Calculations on cubic LiPbH₃ (space group Pm3̄m, No. 221) with PET-MAD-S 1.6 (machine-learned potential) yield a bulk modulus of 48 GPa.

With PET-OMat-S (machine-learned potential), we obtain for triclinic ordered Sb₀.₅P₁.₅Ga₀.₇₅Al₀.₂₅ (space group P1, No. 1) a bulk modulus of 56 GPa.

With PBEsol, we obtain for trigonal PbAs₂O₆ (space group P3̄1m, No. 162) (on the lattice of HgAs2O6) a bulk modulus of 179 GPa.

With PBEsol, we obtain for Al3Sn (space group P63/mmc) a bulk modulus of 67 GPa.

With PBEsol, we obtain for rhombohedral Cs₄TiGeCl₁₂ (space group R3̄m, No. 166) a bulk modulus of 11 GPa.

When NbAs (I41md) is measured, the bulk modulus is 179.6 GPa (tetragonal, powder, 300 K, high-pressure XRD). With LDA, we obtain for tetragonal NbAs (space group I4₁md, No. 109) a bulk modulus of 186 GPa.

With SevenNet-l3i5+D3(BJ) (machine-learned potential), we obtain for S3Cl2 (space group P21/c) a bulk modulus of 15 GPa.

Calculations on tetragonal CSi₇ (space group P4̄m2, No. 115) with GFN1-xTB (tight binding) yield a bulk modulus of 106 GPa.

When Sb2Te3 (R-3m) at ambient pressure is measured, the bulk modulus is 44.8 GPa (single crystal). Calculations on rhombohedral Sb₂Te₃ (space group R3̄m, No. 166) (at 4.5 GPa) with SevenNet-0+D3(BJ) (machine-learned potential) yield a bulk modulus of 73 GPa.

With PET-OMat-S (machine-learned potential), we obtain for rhombohedral HgAsSe₂ (space group R3̄m, No. 166) a bulk modulus of 52 GPa.

Calculations on monoclinic Ta₃WSi₈ (space group C2, No. 5) with PET-OMat-S (machine-learned potential) (remark: doubtful) yield a bulk modulus of 169 GPa.

Calculations on tetragonal ordered ZnSe₀.₂₅Te₀.₇₅ (space group P4̄m2, No. 115) with MACE-MPA-0 (machine-learned potential) yield a bulk modulus of 48 GPa.

With SevenNet-l3i5 (machine-learned potential), we obtain for In3GaAlP5 (space group Cm) a bulk modulus of 61 GPa.

Calculations on rhombohedral AlRuN₂ (space group R3̄m, No. 166) with PET-MAD-S 1.6 (machine-learned potential) yield a bulk modulus of 277 GPa.

With MACE-MPA-0 (machine-learned potential), we obtain for trigonal Mn₅Pd (space group P3̄m1, No. 164) a bulk modulus of 109 GPa.

With SevenNet-l3i5 (machine-learned potential), we obtain for LiAgTa2O6 (space group R3) a bulk modulus of 106 GPa.

Measurements on Te (P3221) find a bulk modulus of 22 GPa (trigonal). Calculations on trigonal Te with PBE+D3(BJ) yield a bulk modulus of 39 GPa.

Calculations on trigonal MgSnN₂ (space group P3m1, No. 156) with PBEsol yield a bulk modulus of 123 GPa.

When Li3P (P63/mmc) is measured, the bulk modulus is 30 GPa (hexagonal Na3As-type, powder, 300 K, XRD pressure-volume data). Calculations on hexagonal Li₃P (space group P6₃/mmc, No. 194) with PET-OMat-S (machine-learned potential) yield a bulk modulus of 40 GPa.

Calculations on tetragonal ordered In₀.₅Ga₀.₂₅Al₀.₂₅Sb (space group P4̄2m, No. 111) with MACE-MPA-0 (machine-learned potential) yield a bulk modulus of 46 GPa.

Calculations on trigonal ordered In₀.₅Ga₀.₅Sb (space group P3m1, No. 156) with MACE-MPA-0 (machine-learned potential) yield a bulk modulus of 44 GPa.

Calculations on cubic Li₃SrGaTe₄ (space group P4̄3m, No. 215) with PBEsol yield a bulk modulus of 32 GPa.

With PET-MAD-S 1.6 (machine-learned potential), we obtain for Ti2VTa2C5 (space group R-3m) a bulk modulus of 237 GPa.

With MACE-MPA-0 (machine-learned potential), we obtain for monoclinic CuAlSi₂O₆ (space group C2/c, No. 15) a bulk modulus of 58 GPa.